{"formula": "SrCaSe6", "sg": "#81", "xc": "PET-OMat-S (machine-learned potential)", "shear modulus (Hill average) [GPa]": 18.74, "Young's modulus (Hill average) [GPa]": 48.06, "elastic constant C11 [GPa]": 61.08, "elastic constant C12 [GPa]": 42.72, "elastic constant C13 [GPa]": 16.25, "elastic constant C33 [GPa]": 62.07}
{"formula": "TiO2", "sg": "#33", "case": "[010] axis strained uniaxially by -2%", "experiment": "unstrained TiO2 (P42/mnm): volume = 10.40 Å³/atom (diffraction)", "xc": "GGA-PBEsol", "volume [Å³ per atom]": 24.0}
{"formula": "Al3In5", "sg": "#38", "xc": "vdW-DF-C09", "volume [Å³ per atom]": 23.1}
{"formula": "W2RuNi", "sg": "Pmm2", "case": "-1% uniaxial strain along [001]", "xc": "HSE", "remark": "doubtful: the average over energy may be far from the value at the Fermi level itself, and can even change the other way", "density of states within about 0.2 eV of the Fermi level [states/eV per atom]": 0.623}
{"formula": "V3Mo3Sb2", "sg": "R32", "xc": "HSE", "theoretical band gap [eV]": 0.00}
{"formula": "MgRhPtAu", "sg": "#47", "xc": "SCAN", "remark": "doubtful: it includes the strain energy of another functional's geometry", "energy of formation [eV per atom]": -0.45}
{"formula": "Ca6SnS8", "sg": "#225", "xc": "MS-B86bl", "hole mass (harmonic mean over directions) [m_e]": 0.641}
{"formula": "Ti2HfCN2", "sg": "#139", "xc": "LDA", "volume [Å³ per atom]": 10.1}
{"formula": "GaIn4As5", "sg": "#44", "xc": "r²SCAN", "highest zone-centre vibration of the computed cell [cm⁻¹]": 244.7}
{"formula": "LiYAl4", "sg": "#164", "xc": "HSE", "density of states within about 0.4 eV of the Fermi level [states/eV per atom]": 0.345}
{"formula": "GaAsO4", "sg": "#82", "xc": "GGA-PBEsol", "lowest optical phonon at the zone centre (negative if imaginary) [cm⁻¹]": 131.7, "mean electronic relative permittivity": 2.789, "mean lattice thermal conductivity at 300 K [W/(m K)]": 5.639, "lattice thermal conductivity across the c axis at 300 K [W/(m K)]": 6.339, "lattice thermal conductivity along the c axis at 300 K [W/(m K)]": 4.240, "mean lattice thermal conductivity at 300 K with a single isotope of each element [W/(m K)]": 5.650}
{"formula": "V3Re5", "sg": "#123", "xc": "OFR2", "density of states within about 0.2 eV of the Fermi level [states/eV per atom]": 0.752}
{"formula": "RbLiBr2", "sg": "#71", "case": "pressurized to 3 GPa", "xc": "GGA-PBEsol", "remark": "without LO-TO splitting", "top optical phonon [cm⁻¹]": 427}
{"formula": "HfZrTa2V4Ge4", "sg": "#107", "xc": "r²SCAN", "density [g/cm³]": 9.842, "mean distance to the nearest neighbour [Å]": 2.608, "lattice constant a [Å]": 5.142, "lattice constant c [Å]": 14.37, "mean distance from Hf to its 5 nearest neighbours [Å]": 2.703, "mean distance from Zr to its 5 nearest neighbours [Å]": 2.705}
{"formula": "Rb2AuCl", "sg": "#166", "xc": "HSE", "theoretical band gap [eV]": 3.16}
{"formula": "Ag2ZnCd", "sg": "#119", "case": "constrained to the Ag2ZnIn lattice", "xc": "r²SCAN", "resistivity times mean free path, ρλ (in the basal plane) [10⁻¹⁶ Ω m²]": 8.671}